Simulation summary

When indium(II) sulfide (Fm3̄m) is calculated with r2SCAN+rVV10, the magnetic moment per atom is 0.00 μ_B/atom. When hexagonal Ti(101̄0) on a trigonal BaMg₂Sb₂(101̄1) substrate is calculated with r2SCAN+rVV10 with HSE06 band edges (remark: this method failed a lab check: a barrier's change between two metals on one substrate), the φBn is 0.195 eV and the φBp is 0.971 eV. When cubic Al(100) deposited on cubic BeSe(110) is calculated with r2SCAN+rVV10, the minimum atom–atom distance between film and substrate is 2.46 Å and the interface dipole (ID) is -0.0722 eV. When cubic TaN(100) deposited on tetragonal BiOCl(001) is calculated with r2SCAN+rVV10, the minimum atom–atom distance between film and substrate is 2.79 Å and the interface dipole (ID) is -1.28 eV. When monolayer GaS on Au(110) is calculated with r2SCAN+rVV10, the ideal work of separation (unrelaxed) is 0.530 J/m², the interlayer spacing at the contact is 2.59 Å, the work function Φ of the contact is 5.03 eV and the vacuum level shift on adding the 2D layer is -0.809 eV. We ran r2SCAN+rVV10 on cubic SrF₂(110) deposited on cubic ZnSe(110) and found that its W_sep is 0.647 J/m², its minimum atom–atom distance between film and substrate is 2.07 Å and its interface dipole (ID) is -2.36 eV. We ran r2SCAN+rVV10 on P63/mmc Ti(0001) on F-43m ZnSe(111)B, fit 4 and found that its minimum atom–atom distance between film and substrate is 2.52 Å and its interface dipole (ID) is -0.748 eV. When the titanium tantalum carbide Ti₃Ta₅C₄ (Pmc2₁) is calculated with r2SCAN meta-GGA, the magnetic moment per atom is 0.00 μ_B/atom. When orthorhombic Y₄C₅(010) deposited on cubic Li₂Se(111) is calculated with r2SCAN+rVV10, the minimum atom–atom distance between film and substrate is 2.08 Å and the interface dipole (ID) is 0.274 eV. When cubic TiN(100) deposited on cubic MgPd(110) is calculated with r2SCAN+rVV10, the W_sep is 1.66 J/m², the minimum atom–atom distance between film and substrate is 2.30 Å and the contact potential Vc is -1.32 eV. When cubic PtIn₂(111) on a cubic ZnSe(111)B substrate, fit 3 is calculated with r2SCAN+rVV10 with HSE06 band edges (remark: this method failed a lab check: a barrier's change between two metals on one substrate), the φBn is 1.05 eV and the φBp is 1.29 eV. We ran r2SCAN meta-GGA on FeB (I41/amd) and found that its site magnetic moment (max.) is 2.19 μ_B, its saturation magnetization is 1.52 T, its absolute DOS spin polarization at EF is 39 % and its ferromagnetic stabilization energy relative to the lowest competing magnetic order is 29 meV per magnetic atom. As measured, FeB (Pnma) has an ordered moment of 1.1 μB (for Fe, 4 K, magnetisation) and a saturation moment per atom of 0.56 μB (extrapolated to 0 K).